1. Al1 La1 O3 (I4/mcm): PBE lowest Γ-point phonon frequency excluding acoustic modes (imaginary reported as negative) -47.53 cm-1, one-third of the trace of the high-frequency dielectric tensor 4.716, mean long-wavelength refractive index 2.172; vs measured: Al1 La1 O3 (R-3c): refractive index 2 (single crystal, at 611 nm); Al1 La1 O3 (phase not stated): electronic permittivity 4
2. Al3 As2 P1 (P3m1), -2.4% isotropic strain within the (0001) plane: PBEsol lowest Γ-point phonon frequency excluding acoustic modes (imaginary reported as negative) 62.16 cm-1, one-third of the trace of the high-frequency dielectric tensor 9.042
3. L12 NbRu3, at p = 5 GPa: PBEsol lowest Γ-point phonon frequency excluding acoustic modes (imaginary reported as negative) 149.7 cm-1
4. Ta1 W1 (Cmmm): r²SCAN lowest Γ-point phonon frequency excluding acoustic modes (imaginary reported as negative) 144.8 cm-1
5. ordered GeS1.5Se0.5 (P3m1): MACE-MPA-0+D3(BJ) (machine-learned potential) lowest Γ-point phonon frequency excluding acoustic modes (imaginary reported as negative) 16.05 cm-1
6. Mo1 Se2, free-standing 2D crystal, uniaxial strain εxx = +1%, x ∥ shortest lattice vector: PBEsol lowest Γ-point phonon frequency excluding acoustic modes (imaginary reported as negative) 167.2 cm-1
7. C4 Mo3 Ta3 (P3m1): PET-OMat-S (machine-learned potential) lowest Γ-point phonon frequency excluding acoustic modes (imaginary reported as negative) 15.41 cm-1
8. 2H-SiC (P63mc): PBEsol lowest Γ-point phonon frequency excluding acoustic modes (imaginary reported as negative) 253.4 cm-1, one-third of the trace of the high-frequency dielectric tensor 7.128, mean long-wavelength refractive index 2.670, ne − no 0.070; vs measured: electronic permittivity 6.84 (along c, long-wavelength limit of Cauchy fit to measured indices), refractive index 2.6686 (2H, at 500 nm); SiC (phase not stated): size of the birefringence 0.043 (single crystal, at 589 nm)
9. ordered Ge0.75Si0.25 (R3m), -2% isotropic strain within the (10-10) plane: Tersoff (force field) lowest Γ-point phonon frequency excluding acoustic modes (imaginary reported as negative) 116.1 cm-1
10. Fe1 S1, free-standing 2D crystal: SevenNet-0 (machine-learned potential) lowest Γ-point phonon frequency excluding acoustic modes (imaginary reported as negative) 159.6 cm-1
11. K4 P2 Zn1 (R-3m): PBE lowest Γ-point phonon frequency excluding acoustic modes (imaginary reported as negative) 51.77 cm-1
12. wurtzite AlSb (P63mc): RPBE+D3 lowest Γ-point phonon frequency excluding acoustic modes (imaginary reported as negative) 46.64 cm-1
13. monoclinic InSe: optB88-vdW lowest Γ-point phonon frequency excluding acoustic modes (imaginary reported as negative) 53.52 cm-1
14. 2H-WSe2, -1% isotropic strain within the (0001) plane: PET-OMat-S+D3(BJ) (machine-learned potential) lowest Γ-point phonon frequency excluding acoustic modes (imaginary reported as negative) 21.86 cm-1
15. Br3 F3 La2 (P-6): PBEsol lowest Γ-point phonon frequency excluding acoustic modes (imaginary reported as negative) 54.03 cm-1
16. ordered CuIn0.5Al0.5O2 (P-3m1), -2% isotropic strain within the (10-10) plane: PBEsol lowest Γ-point phonon frequency excluding acoustic modes (imaginary reported as negative) 39.14 cm-1